Simulation summary

Compound, Symmetry, System, Functional, Remark, Result, observed
NaMg2AlB4, No. 194, -, r2SCAN, -, modulus of elasticity in shear 53 GPa; Young's modulus (Y) 133 GPa, -
BaYAgSeS2, No. 11, -, r2SCAN, -, calculated minimum direct energy gap 1.10 eV, -
Ca2MgTe3, No. 12, -, a fit to the RPA's screening (on r2SCAN's bands), -, inverse range of the dielectric screening 1.18 Å⁻¹, -
CsIO3, No. 160, -, HSE06, -, calculated minimum direct energy gap 4.30 eV; calculated E_g^SOC 4.10 eV, band gap 4.2 eV (powder)
LiMg4RhF12, No. 4, -, r2SCAN, -, bulk modulus K 77 GPa, -
CuSi4P3, No. 8, -, r2SCAN, -, average volume per atom 18.3 Å³ per atom, -
LiAlCr2V2O8, Imm2, -, r2SCAN+U, -, max. atomic moment 2.37 Bohr magnetons; magnetization 0.17 T; energy of the lowest non-ferromagnetic order relative to the ferromagnetic state -60 meV per magnetic atom, -
CaTiN2, No. 129, (101) surface plane, r2SCAN, -, surface energy per unit area 1.27 J/m², -
Ca3Al, No. 221, -, r2SCAN, -, ΔE_f -0.05 eV/atom, -
AcRhSi3, No. 12, (111) surface plane, r2SCAN, -, surface energy per unit area 1.12 J/m², -
Y2Sc2SnSiO, No. 129, -, r2SCAN, -, ρ 4.58 g/cm^3; E_hull (compound itself excluded from the hull) 247 meV/atom; E_coh 5.18 eV/atom; density of states at the Fermi level 0.24 per eV per atom, -
Sc3AlO6, No. 146, -, r2SCAN, -, ΔE_f -3.65 eV/atom, -
Mg6Sc2O9, No. 162, -, HSE06, -, calculated minimum direct energy gap 6.28 eV, -
Cu3O2(O2), No. 2, -, r2SCAN+U+rVV10, -, ΔE_f -0.56 eV/atom, -
Bi3Mn2SbSeS7, No. 8, "(001) surface plane, different surface termination", r2SCAN+rVV10, -, surface energy per unit area 0.32 J/m², -
Nb3C2HS, No. 164, (0001) surface plane, r2SCAN, -, surface energy per unit area 0.04 J/m², -
Ac3FeAl2O9, C2/m, (021) surface, r2SCAN+U, -, surface energy per unit area 1.50 J/m², -
Mo7Si15BAsO48, No. 1, -, r2SCAN+U, -, bulk modulus K 106 GPa, -
FeGa, Pmna, -, r2SCAN, -, ρ 8.04 g/cm^3; E_hull (compound itself excluded from the hull) 73 meV/atom; E_coh 3.80 eV/atom; density of states at the Fermi level 0.26 per eV per atom, -
LiTlCa2O4, No. 139, "(100) surface plane, against: TiO2", r2SCAN+rVV10, the crystal distorts in a learned potential, semilocal ionization energy 4.35 eV; EA (semi-local DFT) 3.25 eV, -
NiAs-type PtBi, -, (11-20) surface plane, RPBE, -, adsorption energy of CO calculated with the RPBE functional -0.85 eV, -
TcRu3O, P-3m1, (0001) surface, r2SCAN, -, work function 7.00 eV, -
BaZrO3, No. 194, -, r2SCAN, -, net magnetic moment μ 0.00 μB/atom, -
Sc17Mo3TcO35F, No. 1, (001) surface plane, r2SCAN, may be polar, surface energy per unit area 0.87 J/m², -